- ordered Sr2.5Ca0.5Zn2 (1 1 0) in P4/mmm, tetragonal, 8.2-Å-thick slab: HSE06 hybrid DFT theoretical band gap 0.00 eV
- CeClTe in P4/nmm, tetragonal: DFT (PBEsol) magnetic moment 0.33 μB per atom
- TlMnCl3 in Pnma, (001) surface, 21.7 Å film: DFT (PBEsol) magnetic moment 1.00 μB per atom
- A15 AuZr3, substitutional In impurity at the Au site, 1-in-8 replacement: DFT (PBEsol) substitution energy 0.34 eV
- AsAuSe in Pca2_1, orthorhombic: HSE06+D3 density 8.356 g/cm³, mean distance to the nearest neighbour 2.423 Å, lattice constant a 5.906 Å, lattice constant b 5.816 Å, mean distance from Se to its 3 nearest neighbours 2.485 Å
- potassium actinium bismuth selenide (K2AcBiSe4) in P2/m, monoclinic, neutral interstitial Cu, 32-atom simulation cell: HSE06 hybrid DFT theoretical widest gap near the Fermi level 2.320 eV, theoretical gap between filled and empty levels 0.000 eV
- Mg-Sc-Rh-Pd compound MgScRhPd in F-43m, cubic, (1 1 0) facet, 4.5-Å-thick slab: HSE06 hybrid DFT density of states within about 0.2 eV of the Fermi level 0.293 states/eV per atom
- ordered Cs0.5K0.5ZnAs in P-3m1, trigonal: PET-MAD-S 1.6 (machine-learned potential) elastic constant C44 16.33 GPa, Poisson's ratio (Hill average) 0.214, longitudinal speed of sound in a polycrystal 3.930 km/s, transverse speed of sound in a polycrystal 2.371 km/s, elastic Debye temperature 255.9 K
- InGa3AlN5 in R3m, neutral N vacancy (site 3 of 5), 40-atom cell: HSE06 hybrid DFT (remark: doubtful) theoretical widest gap near the Fermi level 1.384 eV, net spin moment of the cell 1 μB
- ordered GeS0.5Se0.5 in Cm, monoclinic, neutral vacancy on the Ge sublattice (site 7 of 8), 48-atom simulation cell: vdW-DF2 theoretical widest gap near the Fermi level 0.465 eV, theoretical gap between filled and empty levels 0.000 eV; vs expt.: undoped GeS0.5Se0.5 (alloy, Pnma): band gap 1.38 eV (polarised absorption and photoreflectance)
- tantalum niobium tungsten silicide (TaNbWSi6) in Fmm2, orthorhombic, neutral W antisite on the Si site (next to 1 Nb, 5 Si, 3 Ta and 1 W), 27-atom simulation cell: r2SCAN meta-GGA mean outward shift of the defect site's first shell of neighbours 0.023 Å, largest shift of a host atom 0.143 Å
- strontium tin oxide (Sr2Sn3O8) in C2/m, monoclinic, (1 1 0) facet, 16.7-Å-thick slab: DFT (PBEsol) surface energy 1.01 J/m²